Bi2FeAlO6 (R3), +1.12% shear strain between [0001] and [11-20]; DFT-PBEsol; average nearest-neighbor distance: 1.994 Å; shortest center-to-vertex distance in the Bi coordination polyhedron: 2.301 Å; longest Bi–neighbour distance in the first coordination sphere: 2.475 Å
CoPtSi2 (P21); revPBE; density of states within about 0.2 eV of the Fermi energy: 0.393 states/eV per atom
InGaAlP3 (P3m1), on the lattice of InGaAlAs3; DFT-HSE06; calculated energy gap: 1.00 eV
Ti3Mo5 (C2/m); DFT-PBEsol; ⟨dNN⟩ (Ti site, 8-fold coordination): 2.717 Å
zinc silicon nitride (R3m), -2.4% biaxial strain in the (0001) plane; DFT-PBEsol; lattice constant a: 2.985 Å; unit cell dimension c: 15.69 Å; calculated density: 4.998 g/cm³; average nearest-neighbor distance: 1.764 Å; shortest center-to-vertex distance in the N coordination polyhedron: 1.645 Å; longest N–neighbour distance in the first coordination sphere: 2.080 Å
ordered Si0.5Ge0.5 (I-4m2); GFN1-xTB (tight binding); directionally averaged hole effective mass (harmonic mean): 0.175 mₑ
Ge2BiGa3Se8 (C222), on the lattice of Ge2BiSb3Se8; DFT-PBE; average nearest-neighbor distance: 2.676 Å; ⟨dNN⟩ (Ga site, 6-fold coordination): 2.776 Å
InB5N6 (Amm2); PBE+D3(BJ); calculated density: 3.366 g/cm³; average nearest-neighbor distance: 1.497 Å; lattice constant a: 6.590 Å; b-axis lattice constant: 2.626 Å; unit cell dimension c: 14.42 Å; ⟨dNN⟩ (In site, 3-fold coordination): 1.895 Å
La2CH2 (I-4m2), at 4 GPa; LAK; atomic volume: 24.1 Å^3/atom
diamond cubic silicon (Fd-3m); PW91; atomic volume: 20.5 Å^3/atom; vs experimental value: volume 20.02 Å³/atom (300 K, diffraction)
Zn4WO7 (F-43m), +1% biaxial strain in the (111) plane; SevenNet-l3i5 (machine-learned potential); atomic volume: 13.8 Å^3/atom
tetragonal lead titanate, -1.2% biaxial strain in the (100) plane; PW91; calculated energy gap: 1.90 eV
2H-CuInO2 (P63/mmc); DFT-r2SCAN; calculated direct gap Eg,dir: 1.235 eV
MnFeCo2 (P4/mmm); MEAM (force field); minimum optical phonon frequency ω_min at the Γ point (imaginary modes negative): 196.9 cm^-1
TaV3O8 (Amm2), +0.5% uniaxial strain along [010]; MACE-MPA-0 (machine-learned potential); atomic volume: 13.2 Å^3/atom
HfW7N8 (Cmmm), on the lattice of HfNb7N8; DFT-PBEsol; density of states within about 0.4 eV of the Fermi energy: 0.505 states/eV per atom
SiGe5N8 (R-3m); PBE+D3; calculated energy gap: 2.24 eV
Mn2CoNiGe2 (P-6m2), -1.5% biaxial strain in the (0001) plane, other dimensions held; DFT-PBEsol; density of states within about 0.2 eV of the Fermi energy: 0.783 states/eV per atom; spin polarization ratio near the Fermi energy: -16.26 %; maximum site-projected spin moment: 2.325 μ_B; E_strain: 9.029 meV per atom; ⟨σ∥⟩ (tension positive): -7.765 GPa
TlIn2P3 (I-4m2); PET-OMat-S (machine-learned potential); stiffness matrix element C44: 37.98 GPa; VRH Poisson's ratio: 0.280; longitudinal sound velocity vl (polycrystalline): 4.106 km s⁻¹; vt (polycrystal): 2.269 km s⁻¹; Debye temperature derived from elastic moduli: 250.5 K
ordered InSe0.5S0.5 (P3m1); PBE+D3(BJ); electron effective mass: 0.11 mₑ
ordered Sc0.6Al0.4N (C2/m), +3% biaxial strain in the (100) plane, other dimensions held; DFT-r2SCAN; electron effective mass: 0.39 mₑ
TiMo4Cr3N8 (P3m1), at 2 GPa; DFT-PBEsol; atomic volume: 9.0 Å^3/atom
Rh2NiCu (Cm); AM05; density of states within about 0.2 eV of the Fermi energy: 1.465 states/eV per atom; mean carrier speed at the Fermi energy: 2.047 10⁵ m/s
GaAlN2 (R3m); PBEsol+D3(BJ); minimum optical phonon frequency ω_min at the Γ point (imaginary modes negative): 173.4 cm^-1